DFT results

Task: estimate the DFT (r2SCAN) result for Si(BO3)Cl [#2].
Answer: density 1.94 g/cm³, energy above competing phases 26 meV/atom and cohesive energy 5.88 eV/atom

Task: estimate the hybrid DFT (HSE06) result for ScNbNi2Sn2 [#160].
Answer: calculated band gap 0.64 eV

Task: estimate the DFT (r2SCAN) result for Co2OsPd2 [#123].
Answer: net magnetic moment 0.50 μB/atom

Q: What does DFT (PBE) give for Y4Cu7Be2Si7 [#25]?
A: The net magnetic moment is 0.00 μB/atom.

Q: What does r²SCAN+rVV10 give for Ba3Sb2B4Se10 [#5]?
A: The calculated least direct gap is 0.61 eV.

Q: What does DFT (r2SCAN) give for W3Mn3B4 [#38]?
A: The density is 12.29 g/cm³, the energy above competing phases is 13 meV/atom, the cohesive energy is 6.24 eV/atom and the states at Fermi level is 0.29 per eV per atom.

Task: estimate the r²SCAN+U result for NiMnWO6 [P42nm].
Answer: density 7.10 g/cm³

Task: estimate the r²SCAN+rVV10 result for UTiSi [P4/nmm].
Answer: calculated band gap 0.00 eV

Q: What does rev-vdW-DF2 give for NO3Cl [#4]?
A: The density is 1.94 g/cm³ and the energy above competing phases is 36 meV/atom.

Q: What does DFT (r2SCAN) give for K3CuO2 [#136]?
A: The density is 2.81 g/cm³, the energy above competing phases is 9 meV/atom and the cohesive energy is 3.21 eV/atom.

Task: estimate the DFT (PBEsol) result for YCoNi2 [#166].
Answer: calculated band gap 0.00 eV

Measurements on Na3NbO4 (C2/m) find a volume of 12.25 Å³/atom (300 K, diffraction).
Q: What does DFT (r2SCAN) give for Na3NbO4 [P-43m]?
A: The volume is 15.8 Å³/atom.

Task: estimate the DFT (r2SCAN) result for Sr2CoRuO6 [#12].
Answer: largest atomic moment 2.83 μB, magnetisation 0.00 T and lead of parallel spins over the best other order -62 meV per magnetic atom

Task: estimate the DFT (r2SCAN) result for Gd2InGe2 [#127].
Answer: shear modulus 38 GPa and Young's modulus 95 GPa

When LiGaSi2O6 (P21/c) is measured, the volume is 10.08 Å³/atom (250 K, diffraction).
Q: What does DFT (r2SCAN) give for LiGaSi2O6 [#9]?
A: The volume is 18.2 Å³/atom.

Task: estimate the r²SCAN+U result for Rb3Fe2O5 [#8].
Answer: formation energy -1.56 eV/atom

Task: estimate the r²SCAN+U result for MnFe2F6 [#136].
Answer: largest atomic moment 4.22 μB, magnetisation 0.00 T and lead of parallel spins over the best other order -21 meV per magnetic atom

Q: What does time-dependent LDA give for CsTi2OTe2 [#123]?
A: The main peak of electron energy loss by TDDFT is 18.6 eV.

Task: estimate the DFT (PBE) result for Tm2WOs3 [#194] (non-spin-polarized).
Answer: density 16.62 g/cm³ and states at Fermi level 1.01 per eV per atom

Q: What does DFT (r2SCAN) give for Zr2Nb4Al4C9 [#166]?
A: The bulk modulus is 238 GPa.

Q: What does DFT (r2SCAN) give for LiCr2F6 [C2/c]?
A: The largest atomic moment is 3.14 μB, the magnetisation is 0.82 T and the lead of parallel spins over the best other order is 4.7 meV per magnetic atom.

Q: What does r²SCAN+U give for Ba3MnNb2O9 [P-3m1]?
A: The formation energy is -3.16 eV/atom.

Task: estimate the DFT (r2SCAN) result for orthorhombic MoRuP.
Answer: net magnetic moment 0.00 μB/atom

Measurements on TeF6 (Im-3m) find a density of 3.16 g/cm³ (cubic, 233 K, X-ray lattice constant).
Q: What does DFT (r2SCAN) give for bcc TeF6 [Im-3m]?
A: The density is 3.00 g/cm³, the energy above competing phases is 17 meV/atom and the cohesive energy is 3.25 eV/atom.